formula  symmetry  method  cell volume per atom [Å^3/atom]  measured
AlAuTe₂  P1, triclinic  r2SCAN+rVV10  30.6  -
Mn2GaV2Se8  Imm2  r²SCAN  22.0  -
FeLa₂BaS₅  I4/mcm, tetragonal  r²SCAN  24.1  -
NiPd(NH₃)₄(C₂O₄)₂·4H₂O  I222, orthorhombic  r2SCAN+U+rVV10  8.9  -
GaFe₃La₃  Cmcm, orthorhombic  r²SCAN  23.0  -
NiZrScSi₂  C2/m, monoclinic  r²SCAN  16.0  -
La3SnO  C2/m  r2SCAN+rVV10  29.1  -
C₂₆H₃₄Br₄Ru₂  P-1, triclinic  r2SCAN+rVV10  10.0  -
VSn₃Sr₄O₁₂  Fmmm, orthorhombic  r2SCAN+U  12.9  -
HfAg₂Rb₂Se₄  C222, orthorhombic  r2SCAN+rVV10  29.3  -
GaInNa₂Br₄  P2/m, monoclinic  r2SCAN+rVV10  29.2  -
Pt₅Rh₆V  Cmmm, orthorhombic  r²SCAN  14.2  -
sodium tetrahydroxocuprate (Na₂Cu(OH)₄)  Pna2₁, orthorhombic  r2SCAN+U  9.0  volume = 9.28 Å³/atom (diffraction)
Sc2In3UTe6  C2/m  r2SCAN+rVV10  31.8  -
Pt7SnSb2  I4/mmm  r²SCAN  18.1  -
NpRb₅S₆  C2/m, monoclinic  r2SCAN+rVV10  31.7  -
PuY₃Rb₃Te₈  R-3m, rhombohedral  r2SCAN+rVV10  38.9  -
C39H31NO4S  P1  r2SCAN+rVV10  9.8  -
BiSn₆In₁₂  R-3m, rhombohedral  r²SCAN  29.0  -
YCu2Si  Cmcm  r²SCAN  16.2  -
CsInS₂O₈  P-3, trigonal  r²SCAN  16.1  -
Ni₂Mg₃Si  Fd-3m, cubic  r²SCAN  14.8  -
Na2ErScTe4  P2/m  r2SCAN+rVV10  29.5  -
YPd6Sn4  P-6m2  r²SCAN  19.1  -